According to DFT (r2SCAN), Ba3Ta2Si2N8 in Pca21 has an E_f of -1.35 eV/atom. At the r2SCAN+rVV10 level, the (101̄0) surface of Rb₃O in P6₃/mcm shows an E_vac − E_F of 1.96 eV. According to DFT (r2SCAN), Li₈CrMn₂Si₆F₆ in I4/mmm has an E_f of -1.73 eV/atom. At the DFT (r2SCAN) level, the (0001) surface of Sc₃Ni₂In₃ in P6̄2m (spin polarization neglected) shows a surface energy per unit area of 1.45 J m-2. At the AMSET (r2SCAN's bands fitted to HSE06's, with spin-orbit coupling) level, PbS₅ in P2₁/m (temperature: 300, bands: hse06, carriers: holes, doping: 19) shows a S (AMSET, p = 10¹⁹ cm⁻³, T = 300 K) of 227 uV/K, a maximum p-type power factor at room temperature from AMSET of 7.1 μW/(cm K²), a peak thermoelectric power factor (PF) for holes along the most favorable axis calculated with AMSET at room temperature of 13.2 μW/(cm K²), a best-to-worst-axis S²σ ratio at room temperature from AMSET, at the hole concentration that maximises the best-axis S²σ of 4.8 and a figure of merit zT at room temperature and optimal hole doping, using an assumed value of κ_l of 0.18. At the DFT (r2SCAN) level, the (201) surface of GdFeNi₄ in Cmmm shows an E_vac − E_F of 3.93 eV. At the the Bethe-Salpeter equation (on r2SCAN's bands, from G0W0's gap) level, Sn(C₂H₆)(HF)₂F₂·2H₂O in P1 (gap: G0W0) shows a calculated excitation energy of the lowest bright exciton (using the G0W0 quasiparticle gap) of 6.59 eV. Experimentally, VO (Fm-3m) has a density of 5.92 g/cm³ (crystal contains vacancies, below X-ray density, mass and volume) and a cohesive energy of 1195 kJ/mol, or 6.193 eV per atom (heats of formation). According to DFT (r2SCAN), VO (vanadium monoxide) in Pm3̄m has a density ρ of 5.62 g/cm³, an energy above the convex hull of competing phases of 67 meV/atom, an E_coh of 5.95 eV/atom and a Fermi-level density of states of 0.49 per eV per atom. At the r2SCAN+U, quasi-harmonic to first order level, Zn₅Be₄Fe₃Si₆O₂₄ in P1 shows an orientation-averaged CLTE at room temperature calculated with r²SCAN+U of 2.2 ppm/°C, a r²SCAN+U average coefficient of linear thermal expansion between 300 and 1000 K of 4.0 ppm/°C, a mode-averaged Gruneisen parameter ⟨γ⟩ at room temperature calculated with r²SCAN+U of 0.37 and an αK_T at room temperature from r²SCAN+U of 0.91 MPa/K. At the at 0 K, r2SCAN level, ScAl₃N₄ in P3m1 shows a maximum clamped Pockels coefficient r^S of 2.22 pm/V, a maximum clamped n³r/ε (ε along the applied field) of 2.10 pm/V and a maximum clamped electro-optic figure of merit n³r of 26.3 pm/V. At the AMSET without the carriers' screening of phonons (r2SCAN's bands fitted to HSE06's, with spin-orbit coupling) level, CuScTe₂ in P3m1 (temperature: 900, bands: hse06, carriers: electrons, doping: 19) shows an AMSET thermopower at n = 10¹⁹ cm⁻³ and T = 900 K of -449 uV/K, a peak n-type thermoelectric power factor S²σ at 900 K from AMSET of 40.9 μW/(cm K²), an AMSET-calculated best-axis power factor (PF) at 900 K, maximized over electron concentration of 59.1 μW/(cm K²), an AMSET n-type PF_best/PF_worst at 900 K and the optimal doping for the best axis of 11.5 and a maximum n-type thermoelectric figure of merit at 900 K for an assumed κ_L of 1.70. According to r2SCAN+rVV10, the (112̄0) surface of LaBiTe₃ in R3m has a surface energy per unit area of 0.61 J m-2. Experiment gives SnSe2 (P-3m1) a smallest direct gap of 1.62 eV (optical measurement), a band gap of 1.21 eV (1T layered hexagonal (trigonal), 77.6 K, scanning tunneling spectroscopy) and a density of 6.01 g/cm³ (trigonal). At the HSE06+D3 level, 1T-tin diselenide in P3̄m1 shows a calculated direct band gap of 1.84 eV, a calculated E_g (with SOC) of 1.08 eV, a density ρ of 6.21 g/cm³ and an energy above the convex hull of competing phases of -64 meV/atom. At the DFT (r2SCAN) level, RbSrBi in Pnma shows a bulk modulus B of 19 GPa. According to G₀W₀@r2SCAN, before the exciton, YSbO₄ in C2/c has a calculated E_g (G0W0, no excitonic correction) of 4.69 eV. At the DFT (PBEsol) level, HfPt₂Be₈ in R3m shows a modulus of rigidity of 118 GPa and a modulus of elasticity of 282 GPa.